Within r²SCAN, TiMoGa6 in P4/mmm (remark: metallic, and in good metals electrons carry most of the heat) is found to have a B/G of 1.57, a longitudinal wave velocity of 5.61 km s⁻¹, a transverse speed of sound of 3.29 km s⁻¹, a mean sound velocity vm of 3.65 km s⁻¹, a Debye temperature θD of 440 K and a minimum lattice contribution to the thermal conductivity of 1.1 W/(m·K).
Within r²SCAN, NiPtZn in Cm (remark: metallic, and in good metals electrons carry most of the heat) is found to have a B/G of 2.83, a longitudinal wave velocity of 4.61 km s⁻¹, a transverse speed of sound of 2.26 km s⁻¹, a mean sound velocity vm of 2.54 km s⁻¹, a Debye temperature θD of 321 K and a minimum lattice contribution to the thermal conductivity of 0.92 W/(m·K).
Within r2SCAN+U, uvarovite garnet Ca3Cr2Si3O12 is found to have a B/G of 1.69, a longitudinal wave velocity of 8.67 km s⁻¹, a transverse speed of sound of 4.99 km s⁻¹, a mean sound velocity vm of 5.54 km s⁻¹, a Debye temperature θD of 746 K and a minimum lattice contribution to the thermal conductivity of 2.1 W/(m·K). Measurements on Ca3Cr2Si3O12 (Ia-3d) find a longitudinal speed of sound of 8.6 km/s (uvarovite (garnet)), a transverse speed of sound of 4.89 km/s (single crystal, isotropic average of Brillouin elastic constants), a mean speed of sound of 5.44 km/s (measured elastic constants) and a Debye temperature of 733 K (single crystal, from elastic constants, mean sound speed from measured single-crystal elastic constants).
Ca4Mg3Ag in P4/mmm was studied in r²SCAN (remark: metallic, and in good metals electrons carry most of the heat), where its B/G equals 1.98, its longitudinal wave velocity equals 4.50 km s⁻¹, its transverse speed of sound equals 2.47 km s⁻¹, its mean sound velocity vm equals 2.75 km s⁻¹, its Debye temperature θD equals 265 K and its minimum lattice contribution to the thermal conductivity equals 0.55 W/(m·K).
In3AsTeSe2 in Cm was studied in r2SCAN+rVV10, where its B/G equals 1.88, its longitudinal wave velocity equals 3.17 km s⁻¹, its transverse speed of sound equals 1.77 km s⁻¹, its mean sound velocity vm equals 1.97 km s⁻¹, its Debye temperature θD equals 187 K and its minimum lattice contribution to the thermal conductivity equals 0.38 W/(m·K).
Within r²SCAN, CaYCuS3 in Pnma is found to have a B/G of 1.82, a longitudinal wave velocity of 5.33 km s⁻¹, a transverse speed of sound of 3.00 km s⁻¹, a mean sound velocity vm of 3.34 km s⁻¹, a Debye temperature θD of 362 K and a minimum lattice contribution to the thermal conductivity of 0.84 W/(m·K).
Sr3Ag4In2 in C2/m was studied in r²SCAN (remark: metallic, and in good metals electrons carry most of the heat), where its B/G equals 2.98, its longitudinal wave velocity equals 3.12 km s⁻¹, its transverse speed of sound equals 1.50 km s⁻¹, its mean sound velocity vm equals 1.69 km s⁻¹, its Debye temperature θD equals 167 K and its minimum lattice contribution to the thermal conductivity equals 0.37 W/(m·K).
Within r²SCAN, AgPdO(AsO4) in C2/c is found to have a B/G of 3.00, a longitudinal wave velocity of 5.03 km s⁻¹, a transverse speed of sound of 2.42 km s⁻¹, a mean sound velocity vm of 2.72 km s⁻¹, a Debye temperature θD of 350 K and a minimum lattice contribution to the thermal conductivity of 1.0 W/(m·K).
Within r²SCAN, La2FePt3Ge4 in P-4m2 (remark: metallic, and in good metals electrons carry most of the heat) is found to have a B/G of 3.26, a longitudinal wave velocity of 4.14 km s⁻¹, a transverse speed of sound of 1.93 km s⁻¹, a mean sound velocity vm of 2.18 km s⁻¹, a Debye temperature θD of 242 K and a minimum lattice contribution to the thermal conductivity of 0.62 W/(m·K).
Within r²SCAN, TiVIrAl in F-43m is found to have a B/G of 1.61, a longitudinal wave velocity of 6.23 km s⁻¹, a transverse speed of sound of 3.63 km s⁻¹, a mean sound velocity vm of 4.03 km s⁻¹, a Debye temperature θD of 491 K and a minimum lattice contribution to the thermal conductivity of 1.3 W/(m·K).
AgIn4Sn4 in I-42m was studied in r²SCAN (remark: metallic, and in good metals electrons carry most of the heat), where its B/G equals 5.79, its longitudinal wave velocity equals 2.97 km s⁻¹, its transverse speed of sound equals 1.11 km s⁻¹, its mean sound velocity vm equals 1.26 km s⁻¹, its Debye temperature θD equals 125 K and its minimum lattice contribution to the thermal conductivity equals 0.32 W/(m·K).
SrGaH5 in Pnma was studied in r²SCAN, where its B/G equals 1.64, its longitudinal wave velocity equals 4.01 km s⁻¹, its transverse speed of sound equals 2.33 km s⁻¹, its mean sound velocity vm equals 2.58 km s⁻¹, its Debye temperature θD equals 331 K and its minimum lattice contribution to the thermal conductivity equals 0.89 W/(m·K).